Calculated properties

As measured, C2H10N2Nd2O16S4 (P-1) has a volume of 10.55 Å³/atom (293 K, diffraction). We ran r2SCAN+rVV10 on C2H10N2Nd2O16S4 (P-1) and found that its average volume per atom is 10.2 Å3/atom. We ran r2SCAN+rVV10 on monoclinic K2Na3GaBr6 (No. 12) and found that its average volume per atom is 29.3 Å3/atom. When hexagonal Hf6FeTe2 (No. 189) is calculated with DFT (r2SCAN), the average volume per atom is 20.4 Å3/atom. When tetragonal Ta2NbW (No. 123) is calculated with DFT (r2SCAN), the average volume per atom is 17.4 Å3/atom. When monoclinic Mg2IrGe2 (No. 12) is calculated with DFT (r2SCAN), the average volume per atom is 17.9 Å3/atom. When monoclinic TeSe2 (No. 12) is calculated with r2SCAN+rVV10, the average volume per atom is 32.1 Å3/atom. We ran DFT (r2SCAN) on monoclinic Cu3In3Ta2S8 (No. 5) and found that its average volume per atom is 25.5 Å3/atom. Experiment gives C5H10Cl3MoO2 (P-1) a volume of 12.16 Å³/atom (100 K, diffraction). We ran r2SCAN+rVV10 on triclinic C5H10Cl3MoO2 (No. 2) and found that its average volume per atom is 11.8 Å3/atom.